Computed values

GGA-PBEsol predicts that W$_3$MoO$_{12}$ [#123] (remark: doubtful: it includes the strain energy of another functional's geometry) has an energy of formation of -2.09 eV/atom.
SevenNet-0+D3(BJ) (machine-learned potential) predicts that SrZrO2I2 [P4mm] has a volume of 22.6 Å³/atom.
GGA-PBE gives Sc6Al2CN [Fm-3m] a lowest optical phonon at the zone centre (negative if imaginary) of 104.3 cm⁻¹.
GGA-PBE predicts that Li$_6$F$_5$Br [#10] (pressurized to 2 GPa) has a volume of 10.8 Å³/atom.
MEAM (force field) gives Fe$_4$Co [#69] (uniaxial [010] strain of -1%) an energy relative to the unstrained cell of 0.797 meV/atom and a uniaxial stress, positive in tension of -2.173 GPa.
PET-OMat-S (machine-learned potential) gives NbCrSi [#189] (uniaxial [11$\bar{2}$0] strain of +0.8%) an energy relative to the unstrained cell of 0.686 meV/atom and a uniaxial stress, positive in tension of 1.972 GPa.
GGA-PBEsol gives YSc$_5$N$_6$ [#164] ((0001) biaxial strain, ε = -2.4%) a density of states within about 0.4 eV of the Fermi level of 0.048 states/eV per atom, an energy relative to the unstrained cell of 20.87 meV/atom and a mean in-plane stress, positive in tension of -12.11 GPa.
PET-OMAD-S+D3(BJ) (machine-learned potential) gives CuBiCl$_4$ [#12] (remark: without LO-TO splitting) a top optical phonon of 249 cm-1.
r2SCAN+D3(BJ) gives NbMo3Se8 [Pmm2] (+1.5% uniaxial strain along [001]) a lattice constant a of 3.333 Å, a lattice constant b of 12.82 Å, a lattice constant c of 5.881 Å, a density of 6.689 g/cm³, a mean distance to the nearest neighbour of 2.539 Å and a shortest distance from Nb to its first shell of neighbours of 2.562 Å.
SevenNet-0 (machine-learned potential) predicts that TiRuO$_4$ [#113] (uniaxial [001] strain of -0.5%) has an energy relative to the unstrained cell of 0.142 meV/atom and a uniaxial stress, positive in tension of -0.868 GPa.
PET-OMat-S (machine-learned potential) gives B$_2$SbAs [#115] a volume of 16.2 Å³/atom.
r²SCAN gives rutile ZnF2 [P42/mnm] a density of 4.937 g/cm³, a mean distance to the nearest neighbour of 2.018 Å, a lattice constant a of 4.707 Å, a lattice constant c of 3.138 Å and a mean distance from the Zn site to its 6 nearest neighbours of 2.036 Å. Experimentally, it has a density of 5 g/cm³ (298 K) and a = 4.72, c = 3.14 Å (rutile).
GFN1-xTB (tight binding) predicts that SiGe7 [P3m1] (-4.5% uniaxial strain along [0001]) has a lowest optical phonon at the zone centre (negative if imaginary) of 40.38 cm⁻¹.
r²SCAN predicts that BaTiO$_2$Te [#107] (using the PbTiO$_2$Te cell parameters) has a density of states within about 0.2 eV of the Fermi level of 0.241 states/eV per atom.
r²SCAN predicts that Ta5B2Si [I4/mcm] (on the lattice of V5B2Si) has a mean distance to the nearest neighbour of 2.186 Å and a mean distance from the Ta site to its first shell of neighbours of 2.415 Å.
r²SCAN predicts that W7Mo [P-4m2] (+1.6% uniaxial strain along [001]) has a calculated band gap of 0.00 eV.
WC predicts that rocksalt lanthanum monotelluride [#225] ((110) biaxial strain, ε = +1.5%) has a volume of 33.6 Å³/atom. In experiments on unstrained LaTe (Fm-3m), the volume is 33.22 Å³/atom (diffraction).
DFT-LDA gives rutile TiO2 [P42/mnm] a shear modulus (Hill average) of 112.0 GPa, a Young's modulus (Hill average) of 291.7 GPa, an elastic constant C11 of 292.9 GPa, an elastic constant C12 of 222.5 GPa, an elastic constant C13 of 173.3 GPa and an elastic constant C33 of 521.7 GPa. When it is measured, the shear modulus is 112.4 GPa (rutile, ultrasonic), the Young's modulus is 283 GPa (rutile, ceramic), the C11 is 267.4 GPa (rutile, single crystal), the C12 is 176.6 GPa (rutile), the C13 is 146 GPa (rutile, 298 K) and the C33 is 483.95 GPa (rutile, single crystal, 298 K).
PET-MAD-S 1.6 (machine-learned potential) gives Ti2NbN3 [Immm] (+2% biaxial strain in the (100) plane) an energy relative to the unstrained cell of 11.86 meV/atom and a mean in-plane stress, positive in tension of 9.186 GPa.
HSE06@PBE predicts that chalcopyrite cadmium silicon arsenide has a calculated smallest direct gap of 1.013 eV. Experiment gives CdSiAs2 (I-42d) a band gap of 1.55 eV (chalcopyrite, 298 K, direct).
GGA-PBEsol gives MgSnO$_3$ (magnesium metastannate) [#155] (uniaxial [11$\bar{2}$0] strain of +2.4%) a calculated band gap of 2.15 eV. When MgSnO3 (phase not stated) is measured, the optical gap is 3.38 eV (film, direct allowed, spray-deposited from 1:1 Mg:Sn solution, annealed at 500 C, Tauc plot).
SevenNet-l3i5 (machine-learned potential) gives CuBi [#194] an energy of formation of 0.11 eV/atom.
GGA-PBE gives SrPbZr$_2$O$_6$ [#25] (uniaxial [010] strain of -2.4%) a longest distance from Pb to its first shell of neighbours of 2.528 Å and a mean transverse strain of 0.912 %.
GGA-PBEsol gives orthorhombic perovskite BTO ((001) biaxial strain, ε = -0.8%) a longest distance from Ba to its first shell of neighbours of 2.935 Å and a strain normal to the (001) plane of 0.448 %.
MACE-MPA-0+D3(BJ) (machine-learned potential) gives NaBiHf2O6 [P4mm] (remark: without LO-TO splitting) a top optical phonon of 788 cm-1.
r²SCAN gives Ca$_7$Co$_2$VO$_{12}$ [#155] a largest spin moment on one atom of 1.020 μB.
GGA-PBE gives Ca$_2$GaSb [#38] a density of states within about 0.2 eV of the Fermi level of 0.648 states/eV per atom and a mean Fermi velocity of 3.456 10⁵ m/s.
GGA-PBEsol predicts that Fe$_2$CoPd [#123] ((001) biaxial strain, ε = -1.5%) has a net moment of 1.88 μB/atom.
PET-MAD-S 1.6 (machine-learned potential) predicts that Sc2InAlN4 [Pmmm] (at 5 GPa) has a volume of 10.7 Å³/atom.
GGA-PBEsol predicts that HfNbC$_2$ [#123] ((001) biaxial strain, ε = +1.5%) has a strain normal to the (001) plane of -0.516 %.
DFT-LDA gives NiO [F-43m] a bulk modulus of 189 GPa. Experiment gives NiO (bunsenite, periclase group, Fm-3m) a bulk modulus of 195 GPa (adiabatic, from compression data, Birch-Murnaghan fit).
GLLB-SC gives a 2D form of Sb$_2$O$_2$ClBr a calculated smallest direct gap of 3.343 eV.